Simulation summary

RhCo7 [Fm-3m]
functional: LDA (VWN)
electronic density of states near the Fermi level (within about 0.2 eV): 1.416 states/eV per atom
spin polarization near the Fermi level: -43.18 %
max. atomic spin moment ms: 1.787 μ_B

Co4N [Pm-3m]
functional: SCAN
electronic density of states near the Fermi level (within about 0.2 eV): 0.986 states/eV per atom
spin polarization near the Fermi level: -79.14 %
max. atomic spin moment ms: 2.051 μ_B
expt.: Co4N (Pm-3m): ordered moment = 1.48 μB (film, for Co, 300 K, XMCD)

Sn3Te4 [R-3m], at the lattice parameters of Pt3Te4
functional: r2SCAN+rVV10
electronic density of states near the Fermi level (within about 0.2 eV): 0.278 states/eV per atom

AsCu3 [Pm-3m]
functional: rev-vdW-DF2
electronic density of states near the Fermi level (within about 0.2 eV): 0.296 states/eV per atom

FeRhAu [P4/nmm]
functional: LDA (VWN)
electronic density of states near the Fermi level (within about 0.2 eV): 1.034 states/eV per atom
spin polarization near the Fermi level: -7.30 %
max. atomic spin moment ms: 2.679 μ_B

SrCaN4 [C2], at 2 GPa
functional: HSE06
electronic density of states near the Fermi level (within about 0.2 eV): 0.382 states/eV per atom

Pd6Pt [C2/m], at the lattice parameters of Rh6Pt
functional: PBEsol
electronic density of states near the Fermi level (within about 0.2 eV): 1.897 states/eV per atom
Hill-averaged shear modulus GH: 76.17 GPa
VRH Young's modulus: 210.7 GPa
Poisson's ratio (Hill): 0.383
polycrystalline P-wave velocity: 5.277 km s⁻¹
speed of sound (shear waves, polycrystal): 2.299 km s⁻¹

HfW2CrN2 [P4mm]
functional: r2SCAN+rVV10
electronic density of states near the Fermi level (within about 0.2 eV): 0.344 states/eV per atom

Au7Ag2 [P-31m]
functional: PBEsol
electronic density of states near the Fermi level (within about 0.2 eV): 0.254 states/eV per atom

Pd4AuAgSn4 [Pm]
functional: BEEF-vdW
electronic density of states near the Fermi level (within about 0.2 eV): 0.351 states/eV per atom

CaNi4Ga3 [R-3m]
functional: r2SCAN-L
electronic density of states near the Fermi level (within about 0.2 eV): 0.547 states/eV per atom

MoCo2NiSi5 [Cm]
functional: r2SCAN
electronic density of states near the Fermi level (within about 0.2 eV): 0.090 states/eV per atom

TaRhAl5 [P4/mmm], on the lattice of ZrRhAl5
functional: r2SCAN
electronic density of states near the Fermi level (within about 0.2 eV): 0.442 states/eV per atom
Hill-averaged shear modulus GH: 61.93 GPa
VRH Young's modulus: 157.3 GPa
C11: 204.4 GPa
C12: 54.37 GPa
C13: 76.48 GPa

Rh3Zn [Imm2]
functional: LDA
electronic density of states near the Fermi level (within about 0.2 eV): 0.671 states/eV per atom
average vF: 4.307 10⁵ m/s

PtPd3P [C2/m], +2% (001) biaxial strain
functional: HSE06
electronic density of states near the Fermi level (within about 0.2 eV): 0.287 states/eV per atom

Ti2V3Mo [R-3m]
functional: HSEsol
electronic density of states near the Fermi level (within about 0.2 eV): 0.953 states/eV per atom
Hill-averaged shear modulus GH: 50.77 GPa
VRH Young's modulus: 140.1 GPa
C11: 249.5 GPa
C12: 166.1 GPa
C13: 143.3 GPa

CsCl-type tin monotelluride, at a pressure of 2 GPa
functional: HSEsol
electronic density of states near the Fermi level (within about 0.2 eV): 0.580 states/eV per atom
average vF: 9.573 10⁵ m/s

AuSi2 [I4/mmm]
functional: optB88-vdW
electronic density of states near the Fermi level (within about 0.2 eV): 0.459 states/eV per atom
average vF: 9.826 10⁵ m/s

Ag2Cu3Al5 [Cm], ε_biax = -2.4% in the (100) plane, all other strains zero
functional: r2SCAN
electronic density of states near the Fermi level (within about 0.2 eV): 0.213 states/eV per atom
mean in-plane stress σ∥ (positive = tensile): -7.244 GPa

Fe2Ni [Immm]
functional: r2SCAN
remark: doubtful: it relaxed to a cell whose proportions differ from the given one's by over 8%
electronic density of states near the Fermi level (within about 0.2 eV): 0.542 states/eV per atom
average vF: 4.544 10⁵ m/s
spin polarization near the Fermi level: -53.31 %
Hill-averaged shear modulus GH: 73.53 GPa
VRH Young's modulus: 194.9 GPa
max. atomic spin moment ms: 2.969 μ_B

LaRuPbSi [P21/m], -1% uniaxial strain along [010]
functional: HSE06
electronic density of states near the Fermi level (within about 0.2 eV): 0.302 states/eV per atom
strain energy per atom: 1.067 meV per atom
uniaxial stress (+ tensile, − compressive): -1.341 GPa

BaPdSb2 [Cmcm]
functional: PBEsol
remark: doubtful
electronic density of states near the Fermi level (within about 0.2 eV): 0.308 states/eV per atom

Li3MgTl4 [P-4m2]
functional: PBEsol
electronic density of states near the Fermi level (within about 0.2 eV): 0.439 states/eV per atom

Fe3Mn2 [I4/mmm]
functional: WC
electronic density of states near the Fermi level (within about 0.2 eV): 1.208 states/eV per atom
spin polarization near the Fermi level: 48.46 %
max. atomic spin moment ms: 2.226 μ_B

BaVMnP2 [I-4m2], -1.5% (001) biaxial strain
functional: r2SCAN
remark: doubtful
electronic density of states near the Fermi level (within about 0.2 eV): 0.385 states/eV per atom
spin polarization near the Fermi level: -35.95 %
max. atomic spin moment ms: 2.975 μ_B

HfCoGe2 [P4/nmm]
functional: HSEsol
electronic density of states near the Fermi level (within about 0.2 eV): 0.292 states/eV per atom

HfIr7 [Fm-3m]
functional: M11-L
electronic density of states near the Fermi level (within about 0.2 eV): 0.576 states/eV per atom

niobium subcarbide [P-3m1], +0.75% (10-10) biaxial strain
functional: r2SCAN
electronic density of states near the Fermi level (within about 0.2 eV): 0.327 states/eV per atom
average vF: 3.372 10⁵ m/s
strain energy per atom: 2.126 meV per atom
mean in-plane stress σ∥ (positive = tensile): 3.148 GPa

Mg3Y4Sn [R-3m], -1.6% uniaxial strain along [11-20]
functional: PBEsol
electronic density of states near the Fermi level (within about 0.2 eV): 0.779 states/eV per atom
strain energy per atom: 1.341 meV per atom
uniaxial stress (+ tensile, − compressive): -1.067 GPa

SbCuTe2 [P21/m], at the lattice parameters of NbCuTe2
functional: PBEsol
electronic density of states near the Fermi level (within about 0.2 eV): 0.340 states/eV per atom

Ni3Pt4Cu [P4/mmm]
functional: optB88-vdW
electronic density of states near the Fermi level (within about 0.2 eV): 1.429 states/eV per atom
spin polarization near the Fermi level: -38.76 %
max. atomic spin moment ms: 0.639 μ_B

YScTi2V2Ir4 [C222], -4.5% (001) biaxial strain
functional: HSE06
electronic density of states near the Fermi level (within about 0.2 eV): 0.404 states/eV per atom
strain energy per atom: 62.85 meV per atom
mean in-plane stress σ∥ (positive = tensile): -12.65 GPa